Simulation summary

compound	symmetry	method	remark	volume [Å³ per atom]	measured
thallium rhenium chloride (Tl2ReCl6)	#225	GGA-PBEsol	not the ground state	25.6	-
Ga5NPAs3	Imm2	MACE-MPA-0+D3(BJ) (machine-learned potential)	-	19.6	-
ZrSeH2	R3m	GGA-PBEsol	-	11.9	-
TiPd4Al3	R-3m	EAM (force field)	-	16.4	-
InGa3Te2Se2	P1	HSE06+D3	-	29.3	-
LaCoPO	P4/nmm	PET-OMat-S (machine-learned potential)	-	16.3	-
MoNiB2	Pnma	GGA-PBEsol	-	9.1	-
Ti-Fe-Co-Zn compound Ti6Fe3CoZn2	#107	r²SCAN	doubtful	14.0	-
HgAg2GeS2Te2	#5	r²SCAN	-	27.1	-
Fe4Co4SiGe3	Pm	PET-OMat-S (machine-learned potential)	-	11.7	-
rubidium potassium silver telluride (RbKAg2Te2)	#164	HSE	-	33.8	-
Al4InN2P3	#160	DFT-LDA	-	16.8	-
Ru-Ni-Cu compound Ru2Ni2Cu3	#160	GGA-PBEsol	-	11.8	-
molybdenum cobalt boride (Mo2CoB2)	#71	MACE-MPA-0 (machine-learned potential)	-	10.3	-
In2AgAsTe2	#119	GGA-PBEsol	doubtful: it relaxed to a cell whose proportions differ from the given one's by over 8%	31.4	-
Li3SbNi2O6	C2/m	HSE	-	9.3	volume = 9.40 Å³/atom (298 K, diffraction)
K2PdF4	C2/m	r²SCAN	-	17.1	-
YGa3Cu4O8	C2/m	r²SCAN	-	12.1	-
HfTl2Cl4Br2	#12	PET-OMat-S (machine-learned potential)	-	33.3	-
Ca-Pd-Ag compound Ca6Pd5Ag	#65	SevenNet-0 (machine-learned potential)	-	22.7	-
bismuth indium sulfide (Bi3InS6)	#11	MACE-MPA-0+D3(BJ) (machine-learned potential)	-	23.4	-
Sc-Pd-Pb compound Sc2Pd2Pb	#127	r²SCAN	-	19.5	-
Hf-Cr-Ir compound Hf2CrIr	#123	optPBE-vdW	-	17.1	-
La-In compound La3In2	#71	GGA-PBEsol	-	30.5	-
iron lead oxide (FePbO3)	#148	rVV10	doubtful	14.7	-
Sr-Au-Pb compound Sr3Au2Pb4	#12	MACE-MPA-0 (machine-learned potential)	-	31.3	-
TaVCr2W2Mo2	P-4m2	MACE-MPA-0 (machine-learned potential)	-	14.8	-
Sc5As4S	I4/m	GGA-PBEsol	-	19.3	-
ruthenium platinum oxide (RuPtO4)	#14	r²SCAN	-	10.6	-
SrCO3 (strontium carbonate)	#155	r²SCAN	-	14.5	SrCO3 (Pnma): volume = 12.95 Å³/atom (diffraction)
ordered Mg2.5Zn0.5Cu2	#123	GGA-PBEsol	-	15.5	-
magnesium lead tin selenide (MgPb2SnSe4)	#65	r²SCAN	-	27.0	-